Simulation summary

| crystal | symmetry | case | measured | theory | remark | result |
|---|---|---|---|---|---|---|
| Y₂BiO₂ | I4/mmm | In_Bi, 1 in 5 | - | LDA | - | electronic density of states near the Fermi level (within about 0.4 eV) 0.229 states/eV per atom |
| MgCd2Te3 | Cmc21 | (110) surface, 4.5 Å film | - | PET-MAD-S 1.6+D3(BJ) (machine-learned potential) | - | E_surf 0.4 J m-2 |
| Ti₂NbZn₃ | P4/mmm | (110) facet, 4.0 Å film | - | r²SCAN | - | work function 3.9 eV |
| FeCoGa | I4mm | - | - | HSE06 | - | computed energy band gap 0.0 eV |
| Mg₅Pt₃ | I4/mcm | (101) facet, 4.7 Å film | - | PET-OMat-S (machine-learned potential) | - | E_surf 1.0 J m-2 |
| ScRh₃ | Pm-3m | - | volume = 14.93 Å³/atom (diffraction) | r²SCAN | - | V/N 15 A^3/atom |
| LaY₂In₃Se₆ | C2/m | - | - | optPBE-vdW | - | heat of formation -1.4 eV per atom |
| Ge₂SiC | Pm | In_Si (next to 3 C), 1 in 6 | - | HSE06 | - | energy of substitution 0.6 eV |
| TeO3 | C2/m | sheet, 1 layer | - | HSE06+D3 | - | average distance from each atom to its closest neighbor 1.932 angstrom; thickness excluding van der Waals radii 2.144 angstrom; a-axis length 5.141 angstrom |
| beta-Al₂TiO₅ | - | Sc_Ti, 1 in 6 | - | PBEsol | - | energy of substitution 1.8 eV |
| CrRuPt₄ | Amm2 | - | - | r²SCAN | doubtful | density 17.33 g/cc; average distance from each atom to its closest neighbor 2.732 angstrom; a-axis length 4.526 angstrom; b-axis length 8.298 angstrom; unit cell dimension c 4.762 angstrom; average distance from Ru to its 12 nearest neighbors 2.756 angstrom |
| Cs₂AgAuCl₂Br₄ | I4/mmm | (100) facet, 15.1 Å film | - | PBEsol | - | computed lowest direct band-gap energy E_dir 0.932 eV |
| ZnAs4 | P21/c | - | - | PBEsol | - | electronic density of states near the Fermi level (within about 0.4 eV) 0.167 states/eV per atom |
| Cu5In | P-62m | Pb substituting for In, 1 in 6 | - | r²SCAN | - | energy of substitution 1.1 eV |
| Mg₂Pb₅Se₇ | P-1 | Au_Mg, 1 in 4 | - | vdW-DF-cx | doubtful: it includes the strain energy of another functional's geometry | energy of substitution 3.6 eV |
| Cs2CuAuI6 | I4/mmm | - | - | PET-OMat-S+D3(BJ) (machine-learned potential) | - | incompressibility 13 GPa |
| RbNaZnS₂ | C2/c | (001) facet, 10.6 Å film | - | HISS+SOC | - | CBM depth below vacuum 1.8 eV |
| NiTaO4 | I41md | (110) surface, 11.6 Å film | - | SOGGA | - | total magnetic moment per atom 0.2 μ_B/atom |
| SrRh2O6 | P-31m | neutral Sr interstitial, 27-atom cell, from the pure elements | - | r²SCAN | - | E_f -4.6 eV |
| Zr₂VSe₆ | - | Sb_Se in a sheet, 1 in 24 | - | PBEsol | - | a-axis length 6.205 angstrom; thickness excluding van der Waals radii 3.571 angstrom; average distance from the dopant site to its 3 nearest neighbors 2.887 angstrom; areal strain based on area per atom -0.703 % |
| Sc₄PSe₂S | P2/m | Se_S[0], 32-atom cell | - | PBEsol | - | electronic density of states near the Fermi level (within about 0.4 eV) 0.444 states/eV per atom |
| Cs₂AgPbCl₆ | Fm-3m | - | - | PBEsol | - | electronic density of states near the Fermi level (within about 0.4 eV) 0.150 states/eV per atom; arithmetic mean of the Voigt and Reuss shear moduli 11.54 GPa; isotropic Young's modulus in the Voigt–Reuss–Hill (VRH) scheme 30.90 GPa; elastic constant C11 52.52 GPa; elastic constant C12 21.64 GPa; elastic constant C44 9.49 GPa |
| In₄Al₂P₃Sb₃ | R3 | - | - | r²SCAN | - | heat of formation -0.3 eV per atom |
| Cd₃ZnS₄ | R3m | v_Cd[0] (site 1 of 3), 32-atom cell | - | r²SCAN+rVV10 | doubtful: the moment doesn't fit the electron count, so bands are partly filled on this k-mesh | total spin magnetic moment of the cell 1.576 Bohr magnetons; max. atomic spin moment ms 0.358 Bohr magnetons |
| Ge2STe | Pmc21 | sheet, 4 layers | - | HSE06 | doubtful: the result may have an error that comes from the set-up or the analysis | electron band mass 0.43 m0 |
| Sb₂AsTe₂ | C2/m | - | - | r²SCAN | - | electronic density of states near the Fermi level (within about 0.4 eV) 0.192 states/eV per atom |
| Sc₂Rh₅ZnB₂ | P4/mbm | - | - | r²SCAN | - | a-axis length 9.270 angstrom; unit cell dimension c 3.042 angstrom |
| PbCd₅S₃Se₃ | Cm | Seᵢ[0], 36-atom cell, from the pure elements | - | BEEF-vdW | doubtful: it includes the strain energy of another functional's geometry | E_f 1.2 eV |
| LaPd4Sn2 | P42/mnm | (100) surface, 8.0 Å film | - | r²SCAN | - | electronic density of states near the Fermi level (within about 0.2 eV) 0.488 states/eV per atom |
| Ca₃Ag₆SnSi₅ | Fmm2 | - | - | PBEsol | - | V/N 19 A^3/atom |
| Ni₂InSn | Pmm2 | - | - | BEEF-vdW | - | electronic density of states near the Fermi level (within about 0.4 eV) 0.510 states/eV per atom |
| Sr2Cu3S4O | Imm2 | - | - | PBEsol | - | computed energy band gap 0.0 eV |